Calculated properties

InCuTe₂ (space group I4̄2d, no. 122); dielectric-dependent hybrid r2SCAN; calculated energy gap including spin-orbit interaction: 0.80 eV; vs experiment: band gap 0.95 eV
ordered Si₀.₇₅Ge₀.₂₅ (space group P4̄m2, no. 115); HSE06; calculated energy gap including spin-orbit interaction: 0.85 eV
InCuS₂ (space group I4̄2d, no. 122); dielectric-dependent hybrid r2SCAN; calculated energy gap including spin-orbit interaction: 1.18 eV; vs experiment: band gap 1.5 eV (tetragonal, direct)
SnSe₂ (space group P3̄m1, no. 164); HSE06; calculated energy gap including spin-orbit interaction: 1.28 eV; vs experiment: band gap 1.0 eV (CdI2 type (C6), indirect)